Simulation summary

GaBNP (#187), under biaxial strain of +1% in the (0001) plane | PBE+D3(BJ) (remark: without LO-TO splitting) | highest-frequency Γ mode without LO–TO splitting: 929 cm^-1
CoCuAl₂ (#10) | PBEsol (remark: without LO-TO splitting) | highest-frequency Γ mode without LO–TO splitting: 420 cm^-1
LaNbO4 (P-4m2), on the lattice of LuNbO4 | r2SCAN (remark: without LO-TO splitting) | highest-frequency Γ mode without LO–TO splitting: 750 cm^-1; vs experiment: LaNbO4 (C2/c): highest zone-centre phonon 803 cm⁻¹ (at room temperature, by Raman spectroscopy, on a polycrystal)
WSe₂ (tungsten(IV) selenide), 2D form | r2SCAN (remark: without LO-TO splitting) | highest-frequency Γ mode without LO–TO splitting: 308 cm^-1